DFT results

When rhombohedral Ti2Cr2CN3 [R-3m, No. 166] is calculated with r2SCAN meta-GGA, the net magnetic moment μ is 0.56 Bohr magnetons per atom. When a (110) slab of tetragonal CoCu3Al [I4mm, No. 107] (5.6 Å film) is calculated with HSE06 hybrid DFT (remark: doubtful: the result may owe much to the strain of another method's geometry), the net magnetic moment μ is 0.45 Bohr magnetons per atom. When tetragonal MnFe2Ni [P4mm, No. 99] is calculated with HISS, the net magnetic moment μ is 2.50 Bohr magnetons per atom. When rhombohedral GdNiPd3In [R3m, No. 160] is calculated with r2SCAN meta-GGA, the net magnetic moment μ is 1.15 Bohr magnetons per atom. We ran r2SCAN+rVV10 on trigonal PdNi5 [P-3m1, No. 164] and found that its net magnetic moment μ is 0.68 Bohr magnetons per atom. We ran HSE06 hybrid DFT on a (010) film of CdNiF4 (about 10 Å thick ({110} on the underlying tetragonal axes), with Cl for the outermost F) and found that its net magnetic moment μ is 0.33 Bohr magnetons per atom. We ran DFT (PBEsol) on the (100) surface of ZrMn2B2 [I4/mmm] (8.4 Å film) and found that its net magnetic moment μ is 0.56 Bohr magnetons per atom. We ran r2SCAN meta-GGA on a (001) film of Hf2PtAu (about 13 Å thick (on the ordered crystal's own axes), with Ti for the outermost Hf) and found that its net magnetic moment μ is 0.17 Bohr magnetons per atom. We ran DFT (PBEsol) on a (001) slab of trirutile WV2O6 (17.2 Å film) (remark: doubtful: the cells may differ in a second way, such as a distortion that only some of them made, so their differences needn't come from the stated change) and found that its net magnetic moment μ is 0.20 Bohr magnetons per atom. When a (001) slab of tetragonal MnPd4 [I4/m, No. 87] (3.9 Å film) is calculated with DFT (PBEsol) (remark: not the ground state), the net magnetic moment μ is 0.96 Bohr magnetons per atom. When the (110) surface of Fe3Co2Pd [P4/mmm] (7.7 Å film) is calculated with optB88-vdW, the net magnetic moment μ is 2.06 Bohr magnetons per atom. When tetragonal MnCo4 [I4/m, No. 87] is calculated with r2SCAN meta-GGA, the net magnetic moment μ is 2.14 Bohr magnetons per atom. When monoclinic Cu2Ge3O8 [C2/m, No. 12] is calculated with HLE16 (remark: not the ground state), the net magnetic moment μ is 0.15 Bohr magnetons per atom. We ran DFT-LDA on cubic Mn3Ge [Pm-3n, No. 223] and found that its net magnetic moment μ is 0.37 Bohr magnetons per atom. In the lab, Mn3Ge (D0_22, I4/mmm) shows a saturation moment per atom of 0.23 μB (298 K, composition Mn3.4Ge). We ran HSE06 hybrid DFT on monoclinic Co5Pd2 [C2/m, No. 12] and found that its net magnetic moment μ is 1.47 Bohr magnetons per atom. We ran r2SCAN meta-GGA on orthorhombic MoMnCo6 [Amm2, No. 38] (remark: doubtful) and found that its net magnetic moment μ is 1.25 Bohr magnetons per atom. We ran r2SCAN meta-GGA on a (100) slab of tetragonal Mn4RhCo3 [I4/mmm, No. 139] (8.1 Å film) and found that its net magnetic moment μ is 2.50 Bohr magnetons per atom. We ran r2SCAN+rVV10 on SrCoSeO6 [P312] and found that its net magnetic moment μ is 0.11 Bohr magnetons per atom. We ran HSE06 hybrid DFT on monoclinic RbMgMnCl6 [C2, No. 5] and found that its net magnetic moment μ is 0.44 Bohr magnetons per atom. When the (110) surface of Rh3CoGa4 [P4/mmm] (4.2 Å film) is calculated with DFT (PBEsol), the net magnetic moment μ is 0.15 Bohr magnetons per atom. We ran HSE06 hybrid DFT on a (101) slab of tetragonal Fe3B2 [P4/mbm, No. 127] (6.3 Å film) and found that its net magnetic moment μ is 1.54 Bohr magnetons per atom. When a (100) slab of tetragonal MnFeAl2 [I-4m2, No. 119] (3.6 Å film) is calculated with TASK, the net magnetic moment μ is 1.32 Bohr magnetons per atom. We ran r2SCAN meta-GGA on a (010) slab of orthorhombic Fe4Ni5 [Immm, No. 71] (17.6 Å film) (remark: doubtful: a label or description may not fit the structure that was computed) and found that its net magnetic moment μ is 1.74 Bohr magnetons per atom. We ran HSE06 hybrid DFT on a (10-10) slab of hexagonal Ta2RuFe3 [P6_3/mmc, No. 194] (4.1 Å film) and found that its net magnetic moment μ is 1.38 Bohr magnetons per atom. When a (110) slab of tetragonal Ni4Cu [I4/m, No. 87] (11.7 Å film) is calculated with HSE12s (remark: doubtful: the cells may be in different spin or electronic states, so their differences needn't come from the stated change), the net magnetic moment μ is 0.76 Bohr magnetons per atom. We ran r2SCAN meta-GGA on orthorhombic Mn2Sn3Pb [Fmm2, No. 42] and found that its net magnetic moment μ is 0.95 Bohr magnetons per atom. When the (010) surface of Fe3Ni4 [Immm] (8.8 Å film) is calculated with DFT-LDA, the net magnetic moment μ is 1.55 Bohr magnetons per atom. When a (101) slab of tetragonal NdFe2Si2 [I4/mmm, No. 139] (7.3 Å film) is calculated with PBEsol+U+SOC, the net magnetic moment μ is 0.98 Bohr magnetons per atom. When tetragonal NbW3Co8 [P-4m2, No. 115] is calculated with r2SCAN meta-GGA, the net magnetic moment μ is 1.31 Bohr magnetons per atom. When Np2Se5 [P42/nmc] is calculated with v2-sregTM (remark: doubtful: the k-mesh, or the interpolation on it, may be too coarse), the net magnetic moment μ is 0.88 Bohr magnetons per atom. We ran r2SCAN meta-GGA on the (10-10) surface of CoAl5 [P-3m1] (7.3 Å film) and found that its net magnetic moment μ is 0.23 Bohr magnetons per atom. We ran DFT (PBEsol) on tetragonal GdMnSi [P4/nmm, No. 129] and found that its net magnetic moment μ is 3.07 Bohr magnetons per atom. In experiments on it, the saturation moment per atom is 1.667 μB (magnetisation).